Q: What does PBE give for B1 P1 in R$\bar{3}$m?
A: The volume is 11.8 A^3/atom.
Measurements on B1 P1 (F-43m) find a volume of 11.77 Å³/atom (diffraction).